Calculated properties

crystal; symmetry; system; method; remark; result; measured
CdHg3Te4; P-4m2; substitutional zinc impurity at the mercury site (ZnHg) (site 2 of 2), 1 out of 12; PBEsol0; -; "computed widest gap near the Fermi level 0.784 eV; computed gap between filled and empty levels 0.784 eV"; -
RbTlIn2I4; P2/m; neutral In-on-Tl antisite, 32-atom cell; HISS; -; "computed widest gap near the Fermi level 2.609 eV; computed gap between filled and empty levels 2.609 eV"; -
Mo2Nb2O11; R-3m; substitutional tungsten impurity at the molybdenum site (WMo), 1 out of 4; HSE06+D3(BJ); -; "computed widest gap near the Fermi level 3.544 eV; computed gap between filled and empty levels 3.544 eV"; -
BrI2NbO; C2; substitutional tin impurity at the niobium site (SnNb), 25% Sn doping; r2SCAN+D3(BJ); -; "computed widest gap near the Fermi level 0.951 eV; computed gap between filled and empty levels 0.000 eV"; -
MgS5TeZn5; P3m1; substitutional arsenic impurity at the sulfur site (AsS) (site 5 of 5), 1 out of 15; sX-LDA; -; "computed widest gap near the Fermi level 1.440 eV; computed gap between filled and empty levels 0.000 eV; largest spin moment on one atom 0.166 μB"; -
Ga6P5As; P31m; N substituting for P (site 1 of 2), 1 in 15; HSE06 hybrid DFT; -; "computed widest gap near the Fermi level 1.373 eV; computed gap between filled and empty levels 1.373 eV"; -
GeSi3; P-4m2; substitutional indium impurity at the germanium site (InGe) (site 1 of 2), 1 out of 12; mBEEF; -; "computed widest gap near the Fermi level 0.498 eV; computed gap between filled and empty levels 0.000 eV"; -
U3O8; P-62m; Hf substituting for U, 11.1% Hf; HSE06 hybrid DFT; doubtful; computed widest gap near the Fermi level 2.598 eV; U3O8 (Amm2): band gap 1.89 eV (film, UV-vis spectroscopy)
MgCd4S2Se3; Cm; Zn substituting for Cd (site 2 of 4), 1 in 12; DFT (PBEsol); -; "computed widest gap near the Fermi level 0.775 eV; computed gap between filled and empty levels 0.775 eV"; -
YInSe2; R-3m; Hf substituting for Y, 1 in 7; revTPSS; doubtful: the moment doesn't fit the electron count, so bands are partly filled on this k-mesh; "computed widest gap near the Fermi level 0.627 eV; computed gap between filled and empty levels 0.000 eV"; -
MgY2HfO6; R3; -; HSE06 hybrid DFT; -; "computed widest gap near the Fermi level 6.370 eV; computed gap between filled and empty levels 6.370 eV"; -
Ga2InP3; P2; -; GW (G0W0 from PBEsol); -; "computed widest gap near the Fermi level 1.881 eV; computed gap between filled and empty levels 1.881 eV"; -